Simulation summary

* WNb3S7Te (space group Pm), -1.2% biaxial strain in the (001) plane: v2-sregTM DOS within ~0.4 eV of E_F 0.595 states/eV per atom
* ZrNbO4 (space group R-3m), -1% uniaxial strain along [0001]: DFT (PBEsol) cell volume per atom 10.4 A^3/atom
* ScBiO4 (space group Cmmm), +0.5% biaxial strain in the (010) plane: GW (G0W0 from HSE06) absorption edge at α = 10 μm⁻¹ 3.581 eV, reflectivity R(λ = 589 nm) 14.28 %, n(589 nm) 2.215, extinction coefficient at 589 nm 0.000, n(193 nm) 2.124, extinction coefficient at 193 nm 0.470
* LuOH (space group R-3m): r2SCAN meta-GGA effective mass of electrons 0.72 mₑ
* VW4Ge3 (space group I4/mcm), +1.5% biaxial strain in the (001) plane: r2SCAN meta-GGA out-of-plane strain normal to (001) -1.153 %
* Ni9AuSn2 (space group P4/mmm): DFT-LDA net spin moment 0.00 μ_B/atom
* LaPd4Zn (space group Cmmm): SCAN (remark: doubtful: it includes the strain energy of another functional's geometry) heat of formation -0.76 eV per atom
* VMoB2 (space group Cc): r2SCAN meta-GGA crystal density 7.212 g/cm^3, mean nearest-neighbour distance 2.032 Å, a-axis lattice constant 8.819 Å, b 6.054 Å, cell parameter along the c axis 6.214 Å, β (conventional cell) 110.7 degrees
* m-HfO2, +3% shear strain between [010] and [001]: r2SCAN meta-GGA calculated energy band gap 4.60 eV; vs measured: unstrained HfO2 (monoclinic, P21/c): band gap = 5.8 eV
* BaSrAg2AsSb (space group Imm2): optPBE-vdW calculated energy band gap 0.00 eV
* HfSe2 (space group R-3m): DFT-LDA elastic stiffness coefficient c33 44.29 GPa, elastic stiffness coefficient c44 3.44 GPa, Poisson's ratio (Hill) 0.304
* CaF2 (space group P63/mmc), at 12 GPa: GLLB-SC calculated energy band gap 11.66 eV; vs measured: CaF2 (Fm-3m) at ambient pressure: band gap = 11.8 eV